Computed values

With DFT (r2SCAN), we obtain for α-boron oxide in P3121, trigonal an atomic volume of 9.1 Å^3/atom. Measurements on it find a volume of 9.05 Å³/atom (diffraction).

With DFT (r2SCAN), we obtain for δ-molybdenum mononitride in P63mc, hexagonal an E_f of -0.51 eV per atom. When MoN (phase not stated) is measured, the formation enthalpy is -70 kJ/mol, or -0.363 eV/atom.

Calculations on Na2PtSe2 in Cmc21 with r2SCAN+rVV10 yield an a-axis lattice thermal conductivity at 300 K (r2SCAN, phonon BTE) of 4.82 W/m·K, a κL along b at 300 K (r2SCAN, phonon BTE) of 0.96 W/m·K, a κL,c(300 K) from DFT (r2SCAN) + phonon BTE of 0.81 W/m·K, a r2SCAN BTE mean free path Λ50 at 50% thermal conductivity accumulation at 300 K of 12.4 nm, a mean κ_lat at 300 K with no phonon–isotope scattering (r2SCAN phonon BTE) of 2.21 W/m·K and a 4-phonon to total scattering rate ratio for heat-carrying modes (phonon BTE, r2SCAN, 300 K) of 14.0 %.

Calculations on Sn2BeMgAs4 in I-4, tetragonal with B3LYP yield an E_f of -0.33 eV per atom.

Calculations on OsLa3Si2 in Pnma, orthorhombic with DFT (r2SCAN) yield a ρ of 7.06 g cm⁻³, a signed distance to the hull of all other phases (positive above) of 40 meV/atom, a cohesive energy per atom of 5.51 eV per atom and a N(EF) of 0.89 per eV per atom.

Calculations on the (201) surface plane of Ni5Fe7 in Cmmm, orthorhombic with DFT (r2SCAN) yield a surface energy of 2.21 J/m².

With r2SCAN+rVV10, we obtain for SbS2 in P21 an E_f of -0.24 eV per atom.

With HSE06, on the structure from r2SCAN+U, we obtain for zircon-type gadolinium vanadate an ε∞ of 3.83.

With hybrid DFT (HSE06), we obtain for Ta2Bi24O41 in P222, orthorhombic a calculated electronic band gap Eg with SOC included of 2.39 eV.

Calculations on Ag5Mg5Sr2 in Pmmm, orthorhombic with DFT (r2SCAN) yield an E_f of -0.20 eV per atom.

Calculations on the (13-41) surface plane of Nb7Sr6O21 in R-3, rhombohedral with DFT (r2SCAN) yield a surface energy of 1.34 J/m².

With DFT (r2SCAN), we obtain for the (201) surface plane of Al8Fe3 in C2/c, monoclinic a surface energy of 1.54 J/m².

With r2SCAN+rVV10, we obtain for La(CO3)F (lanthanum fluorocarbonate) in P-62m, hexagonal a ρ of 4.90 g cm⁻³, a signed distance to the hull of all other phases (positive above) of -42 meV/atom and a cohesive energy per atom of 6.54 eV per atom.

With DFT (r2SCAN), we obtain for AlCu5Pt4 in P-1, triclinic a spin polarization of the current (negative for minority spin) of 0.00 %, a min. plasma freq. over all directions of 5.20 eV, a maximum plasma frequency over all directions of 6.38 eV, a product of bulk resistivity and electron mean free path of 11.3 10⁻¹⁶ Ω m², a product of bulk resistivity and mean free path along the most favourable axis of 9.6 10⁻¹⁶ Ω m² and a highest ρλ among the transport axes of 13.0 10⁻¹⁶ Ω m².

Calculations on the (01-14) surface plane of Y5N4 in P-3m1, trigonal with DFT (LDA) yield a work function Φ of 2.64 eV.

Calculations on ZrSrGe2O7 in C2, monoclinic with DFT (r2SCAN) yield a shear modulus of 52 GPa and an elastic modulus (E) of 136 GPa.